Calculated properties

Q: What does r2SCAN meta-GGA give for a (11-20) slab of ordered Sn₀.₂₅Si₀.₇₅ (R3m) (slab thickness 6.1 Å, H-passivated)?
A: The electron affinity is 3.28 eV.

Q: What does DFT-LDA give for a (11-20) slab of K₂PdC₂ (P-3m1) (t_film = 10.4 Å)?
A: The electron affinity is 1.56 eV.

Q: What does HSE06@PBE give for a 2D sheet of ordered Zn₀.₂₅Cd₀.₇₅Se (I-42m) (3 monolayers)?
A: The electron affinity is 4.42 eV.

Q: What does DFT (PBE) give for the (100) surface of Na4AgCl5 (Immm) (8.0 Å film)?
A: The electron affinity is 3.12 eV.

In experiments on InSe (layered, R3m), the electron affinity is 4.45 eV (few layers).
Q: What does HSE06@PBE give for a 2D sheet of γ-InSe (R3m) (1 ML)?
A: The electron affinity is 4.15 eV.

Task: estimate the HSE06@PBE result for a 2D sheet of MgP₂SnS₆ (C2) (2 monolayers).
Answer: electron affinity 3.56 eV

Task: estimate the HSE03 result for the (010) surface of Ge2STe (Cm) (8.1 Å film).
Answer: electron affinity 3.92 eV

Q: What does HSE06 hybrid DFT give for a (001) slab of SrNiO₂ (Cmcm) (t_film = 7.4 Å) (remark: doubtful: this k-mesh is coarse for a metal)?
A: The electron affinity is 1.85 eV.

As measured, SnO (P4/nmm) has an electron affinity of 3.8 eV (printed film about 4 nm thick, UPS).
Task: estimate the DFT (PBE) result for a 2D sheet of α-SnO (P4/nmm) (4 monolayers).
Answer: electron affinity 3.93 eV

Q: What does HSE06 hybrid DFT give for the (11-20) surface of Sn2STe (R-3m) (4.3 Å film)?
A: The electron affinity is 3.50 eV.

Task: estimate the DFT (PBE) result for a (11-20) slab of ordered Mg₀.₅Zn₀.₅O (R-3m) (t_film = 7.6 Å).
Answer: electron affinity 3.85 eV

Q: What does DFT (PBEsol) give for a (11-20) slab of wurtzite AlP (t_film = 7.7 Å)?
A: The electron affinity is 4.08 eV.

Q: What does r2SCAN meta-GGA give for the (100) surface of Li2GeO3 (Cmc21) (4.8 Å film)?
A: The electron affinity is 1.88 eV.

Task: estimate the DFT (PBEsol) result for a (11-20) slab of Cd₂HgSeTe₂ (P3m1) (t_film = 6.7 Å).
Answer: electron affinity 4.03 eV

Task: estimate the rev-vdW-DF2 result for a 2D sheet of Pt₃S₂Se₄ (C2/m) (1 ML).
Answer: electron affinity 4.62 eV

Task: estimate the r2SCAN meta-GGA result for a (11-20) slab of InBP₂ (P3m1) (t_film = 3.6 Å).
Answer: electron affinity 4.33 eV

Task: estimate the r2SCAN meta-GGA result for a (100) slab of ordered GaAs₀.₄Sb₀.₆ (Imm2) (t_film = 8.4 Å).
Answer: electron affinity 3.89 eV

Task: estimate the HSE06@PBE result for a (100) slab of sellaite (MgF₂) (t_film = 7.0 Å).
Answer: electron affinity 2.75 eV

Q: What does HSE06@PBE give for a 2D sheet of Al₂Cl₅F (remark: doubtful)?
A: The electron affinity is 1.97 eV.

Task: estimate the DFT (PBE) result for a (010) slab of ordered Hf₀.₅Zr₀.₅O₂ (P2₁/m) (t_film = 7.1 Å).
Answer: electron affinity 2.41 eV

Task: estimate the PBE+D3(BJ) result for a (100) slab of MgSiO₃ (C2/m) (t_film = 18.5 Å).
Answer: electron affinity 3.11 eV

Q: What does PBE+D3(BJ) give for a 2D sheet of ordered In₀.₅Ga₀.₅S (R3m) (1 ML) (remark: doubtful)?
A: The electron affinity is 4.24 eV.

Q: What does HSE06@PBE give for a (110) slab of ordered RbBr₀.₅I₀.₅ (P4/mmm) (t_film = 7.1 Å)?
A: The electron affinity is 1.40 eV.

Q: What does PBE+D3(BJ) give for a 2D sheet of HfZr₂Se₆ (R-3) (3 monolayers)?
A: The electron affinity is 5.21 eV.

Task: estimate the DFT (PBEsol) result for a (010) slab of CdAs (Pbca) (t_film = 11.7 Å).
Answer: electron affinity 4.21 eV

Q: What does r2SCAN meta-GGA give for a 2D sheet of GeSb₂Te₄ (R3m) (1 ML) (remark: doubtful)?
A: The electron affinity is 4.69 eV.

Q: What does r2SCAN+D3(BJ)-ATM give for a 2D sheet of BiSbSeTe₂ (C2/m) (1 ML)?
A: The electron affinity is 4.25 eV.

Q: What does WC give for a (010) slab of MgCdZn₂O₄ (Amm2) (t_film = 7.9 Å)?
A: The electron affinity is 5.59 eV.

Task: estimate the DFT-LDA result for a (11-20) slab of ordered In₀.₂Ga₀.₈P (R3m) (t_film = 7.8 Å).
Answer: electron affinity 4.21 eV

Q: What does DFT (PBEsol) give for a (11-20) film of AsP (about 9 Å thick)?
A: The electron affinity is 4.84 eV.

Q: What does HSE06@PBE give for a slab cut parallel to the (001) plane of LiI (ca. 15 Å thick)?
A: The electron affinity is 1.36 eV.

Task: estimate the DFT (PBE) result for a (11-20) slab of ordered Mg₀.₅Cd₀.₅Te (P3m1) (t_film = 9.3 Å).
Answer: electron affinity 3.67 eV